Cr2F12KNa3 in P-4m2; PBE+U; volume: 14.3 Å³ per atom
AgAuBi2K4 in C2/m, ε_biax = +0.5% in the (100) plane; DFT (PBE); volume: 36.8 Å³ per atom
BiGeSbTe4 in I-4m2; PET-OMat-S (machine-learned potential); volume: 33.2 Å³ per atom
ReVS2Se2 in P3m1; PBE+D3(BJ); volume: 17.4 Å³ per atom
Cu4Nb2TaTi in P4mm, 16 GPa; vdW-DF2; volume: 14.5 Å³ per atom
AgGaSeS in I212121, -1% biaxial strain in the (001) plane; r2SCAN meta-GGA; volume: 22.9 Å³ per atom
MoS4W in R3m; GFN1-xTB (tight binding) (remark: doubtful: it relaxed to a cell whose proportions differ from the given one's by over 8%); volume: 17.2 Å³ per atom
GaMn3 in Pm-3n; DFT (PBEsol); volume: 11.1 Å³ per atom
WVO4 in Cmmm; MACE-MPA-0 (machine-learned potential) (remark: doubtful: it relaxed to a cell whose proportions differ from the given one's by over 8%); volume: 11.5 Å³ per atom
PdNiGe in P63/mmc; DFT-LDA; volume: 13.0 Å³ per atom
CoNiO2 in P2/m, ε_biax = -2% in the (010) plane; DFT (PBE); volume: 9.2 Å³ per atom
1T-PtTe2; optB88-vdW (remark: doubtful: it relaxed to a cell whose proportions differ from the given one's by over 8%); volume: 26.6 Å³ per atom; vs experimental value: volume 24.43 Å³/atom (diffraction)
Li2NbO6Ta in R3; revPBE; volume: 11.2 Å³ per atom
CN3Ti2Zr2 in R-3m, ε_biax = -0.75% in the (0001) plane; DFT (PBEsol); volume: 10.6 Å³ per atom
In2O3 in C2/m, ε_biax = +1% in the (100) plane; r2SCAN meta-GGA; volume: 13.4 Å³ per atom; vs experimental value: unstrained In2O3 (R-3c): volume 12.61 Å³/atom (diffraction)
rutile-type O2Zr, ε_biax = -2.4% in the (100) plane; r2SCAN meta-GGA; volume: 12.7 Å³ per atom; vs experimental value: unstrained O2Zr (P21/c): volume 11.88 Å³/atom (diffraction)
ZnCdGaAl3O8 in R3m, -1.5% biaxial strain in the (0001) plane; DFT (PBEsol); volume: 10.0 Å³ per atom
CsCl-type AgLi in Pm-3m; DFT (PBEsol); volume: 15.0 Å³ per atom; vs experimental value: volume 15.90 Å³/atom (diffraction)
Cu3Ru2 in R-3m, ε_biax = -0.5% in the (0001) plane; CHGNet 0.3.0 (machine-learned potential); volume: 12.9 Å³ per atom
Mo3Pd2RuSi3 in P3m1; PET-OMat-S (machine-learned potential); volume: 16.8 Å³ per atom
Co3Ir in P-6m2, ε_biax = -1% in the (0001) plane; DFT (PBEsol); volume: 11.4 Å³ per atom
BiCl6CuRb2 in P4/mmm; PET-MAD-S 1.6 (machine-learned potential); volume: 29.3 Å³ per atom
PtRu in P4/mmm, ε_biax = +1.6% in the (001) plane; r2SCAN meta-GGA; volume: 14.6 Å³ per atom
GeSc2SeTe3 in Imm2, -0.75% uniaxial strain along [001]; MACE-MPA-0 (machine-learned potential); volume: 28.5 Å³ per atom